DFT results

At the DFT-LDA level, Pt₃GeSe₄Te₄ in Cm, No. 8 shows a density of states within about 0.4 eV of the Fermi level of 0.363 states/eV per atom.
At the PET-OMat-S (machine-learned potential) level, WHfVO6 in P312 (remark: not the ground state) shows a shear modulus (Hill average) of 76.54 GPa, a Young's modulus (Hill average) of 204.6 GPa, an elastic constant C11 of 306.1 GPa, an elastic constant C12 of 200.9 GPa, an elastic constant C13 of 155.9 GPa and an elastic constant C33 of 259.7 GPa.
According to r2SCAN meta-GGA, Fr₂MnI₅Cl in I4mm, No. 107 has a computed band gap of 0.0 eV.
At the DFT (PBEsol) level, ZrPtGe in F4̄3m, No. 216 shows a bulk modulus of 160 GPa.
According to evGW0@PBEsol, Sr2CdO3 in Immm has a computed smallest direct gap of 3.481 eV.
At the r2SCAN meta-GGA level, ZnSiPSb in Cc, No. 9 ((001) in-plane biaxial strain of +0.75%) (remark: doubtful) shows a static dielectric constant of 14.
According to r2SCAN meta-GGA, VRhGe in F4̄3m, No. 216 (remark: without LO-TO splitting) has a highest zone-center phonon frequency of 257 cm⁻¹.
At the HSE06 hybrid DFT level, SrCaCd in P4/nmm, No. 129 shows a formation energy of -0.2 eV per atom.
According to HSE12s, ZrPdIn in P6₃/mmc, No. 194 has a lowest optical phonon at the zone centre (negative if imaginary) of 60.36 cm⁻¹.
At the r2SCAN meta-GGA level, ZnPInS₄ in Imma, No. 74 shows a hole mass (harmonic mean over directions) of 0.686 m_e.
According to rMS-RPBEl, In₂Al in I4/mcm, No. 140 (remark: doubtful: it includes the strain energy of another functional's geometry) has a formation energy of 0.1 eV per atom.
At the r2SCAN meta-GGA level, YGaBAs₃ in C222₁, No. 20 shows a mean electron effective mass of 0.18 electron masses.
At the DFT (PBEsol) level, BaCuInSn₂ in Imm2, No. 44 shows a resistivity at 300 K of 23 μΩ cm.
According to PET-OMat-S (machine-learned potential), BaTe in P6₃/mmc, No. 194 has a mean lattice thermal conductivity at 300 K of 2.747 W/(m K), a lattice thermal conductivity across the c axis at 300 K of 2.400 W/(m K), a lattice thermal conductivity along the c axis at 300 K of 3.442 W/(m K) and a mean lattice thermal conductivity at 300 K with a single isotope of each element of 2.784 W/(m K).
At the DFT (PBEsol) level, Nd2Ni2GeSi in P-6m2 shows a density of states within about 0.2 eV of the Fermi level of 2.467 states/eV per atom, a spin polarisation near the Fermi level of 51.84 % and a largest spin moment on one atom of 2.928 μB.
At the HISS level, α-PbO2-type SnO₂ in Pbcn, No. 60 shows a computed band gap of 4.7 eV. In the lab, SnO2 (Pbcn) shows a band gap of 3.74 eV (film, optical transmission).
At the DFT (PBEsol) level, RbAg3TeSe in P3m1 shows a formation energy of -0.3 eV per atom.
According to r2SCAN+SOC, TiRu5 in Cmmm has a formation energy of -0.1 eV per atom.
According to r2SCANh, InGa4Sb5 in Imm2 has a computed band gap of 0.6 eV.
According to EAM (force field), AgCu₈ in I4/mmm, No. 139 has a lowest optical phonon at the zone centre (negative if imaginary) of 56.79 cm⁻¹.
According to HSE06 hybrid DFT, Cs₂Rb₆Te₃Se in Fmm2, No. 42 has a formation energy of -1.1 eV per atom.
According to AM05, ScTiCu4In2 in P4/mmm has a formation energy of -0.3 eV per atom.
According to r2SCAN meta-GGA, Fr₂CuAgTiS₄ in C222, No. 21 (uniaxially strained by +1% along [010]) has a longest distance from S to its first shell of neighbours of 2.586 Å.
At the r2SCAN+rVV10 level, La₃AuGa₂ in P4/mmm, No. 123 shows a formation energy of -0.7 eV per atom.
According to BEEF-vdW, SnSb₂Te₄ in R3̄m, No. 166 (under biaxial strain of +2.4% in the (0001) plane, other dimensions fixed) has an energy relative to the unstrained cell of 8.938 meV/atom and a mean in-plane stress, positive in tension of 1.619 GPa.
According to PET-OMat-S (machine-learned potential), CoVO3 in R-3 has a lowest optical phonon at the zone centre (negative if imaginary) of -216.7 cm⁻¹.
According to DFT (PBEsol), NaGaGe in P63/mmc has a lowest optical phonon at the zone centre (negative if imaginary) of -30.21 cm⁻¹.
At the MACE-MPA-0 (machine-learned potential) level, CdB2SiO6 in R-3 shows a lowest optical phonon at the zone centre (negative if imaginary) of 146.5 cm⁻¹.
At the DFT (PBEsol) level, MgHgPb₂As₃P in P1, No. 1 (in the unit cell of MgHgSn₂As₃P) shows a lowest optical phonon at the zone centre (negative if imaginary) of 21.53 cm⁻¹.
At the DFT (PBEsol) level, KInSe₂ in P3̄m1, No. 164 (in the unit cell of KScSe₂) shows a static dielectric constant of 13.
According to PET-OMat-S (machine-learned potential), MgHf2Au3 in P4/mmm (at 5 GPa) has a lowest optical phonon at the zone centre (negative if imaginary) of 53.94 cm⁻¹.
According to r2SCAN meta-GGA, BaAg₂HfSe₃S in P1, No. 1 has a bulk modulus of 33 GPa.